Crystal, Symmetry, Case, Functional, Result, lab value
argutite (germanium oxide), -, +1.6% [100] uniaxial strain, GGA-PBEsol, lowest optical phonon at the zone centre (negative if imaginary) 156.5 cm⁻¹; mean electronic relative permittivity 4.424; long-wavelength refractive index (mean over directions) 2.103, "unstrained GeO2 (P42/mnm): electronic permittivity 4.1 (in the basal plane); unstrained GeO2 (tetragonal, rutile, P42/mnm): refractive index 2.05"
carborundum, R-3m, -, PET-OMAD-S (machine-learned potential), lowest optical phonon at the zone centre (negative if imaginary) 163.2 cm⁻¹, -